DFT results

Crystal & Space group & measured & Method & Cell volume per atom [Å3/atom] \\
\hline
dolomite (MgCaC$_{2}$O$_{6}$) & - & volume = 10.67 Å³/atom (diffraction) & MACE-MPA-0 (machine-learned potential) & 11.0 \\
Sn$_{2}$ZrS$_{4}$Se$_{2}$ & Cm, #8 & - & r²SCAN+D3(BJ) & 23.9 \\
Al4AsSb3 & R3m & - & DFT-r2SCAN & 27.8 \\
β-Ga2O3 & C2/m & volume = 10.44 Å³/atom (273 K, diffraction) & DFT (LDA) & 10.3 \\
InYAl2N4 & P3m1 & - & MACE-MPA-0 (machine-learned potential) & 13.8 \\
ZnGeCSe & R3m, #160 & - & PET-OMAD-S (machine-learned potential) & 16.3 \\
L10 NiPd & P4/mmm & - & revTPSS & 12.6 \\
Sc$_{2}$AsPO$_{8}$ & I$\bar{4}$m2, #119 & - & DFT-PBEsol & 11.1 \\
HgZnY$_{2}$ & Fm$\bar{3}$m, #225 & - & DFT-PBE & 24.5 \\
Ba2BiSbS6 & C2/m & - & DFT-PBE & 27.7 \\
In$_{4}$AsP$_{3}$ & Cm, #8 & - & PET-OMat-S (machine-learned potential) & 27.2 \\
VGeO4 & Cmmm & - & DFT-PBEsol & 9.7 \\
HgZnTe$_{2}$ & Cm, #8 & - & DFT-PBEsol & 30.9 \\
BaAl4 & I4/mmm & - & PET-OMat-S (machine-learned potential) & 23.8 \\
Ag$_{4}$La$_{3}$Li & Im$\bar{3}$m, #229 & - & PW91 & 25.4 \\
rhombohedral Sb & R-3m & volume = 29.99 Å³/atom (78 K, diffraction) & DFT-PBEsol & 29.9 \\
Zn$_{3}$Si$_{2}$GeP$_{6}$ & P31m, #157 & - & DFT-PBEsol & 19.2 \\
Sn$_{4}$Sb$_{2}$BrCl & P2/m, #10 & - & MACE-MPA-0 (machine-learned potential) & 31.4 \\
BiPbBaSbS$_{6}$ & Cm, #8 & - & vdW-DF-cx & 26.7 \\
MgGaAlS$_{4}$ & R3m, #160 & - & SevenNet-l3i5+D3(BJ) (machine-learned potential) & 20.0 \\
Ga$_{3}$AlB$_{4}$N$_{4}$As$_{4}$ & P$\bar{6}$m2, #187 & - & PBE+D3(BJ) & 15.6 \\
NbZrB$_{4}$ & Immm, #71 & - & DFT-PBE & 9.7 \\
Co2NiSi6 & I4/mmm & - & DFT-PBEsol & 12.6 \\
GeSc$_{2}$Te$_{4}$ & I$\bar{4}$m2, #119 & - & MACE-MPA-0 (machine-learned potential) & 29.6 \\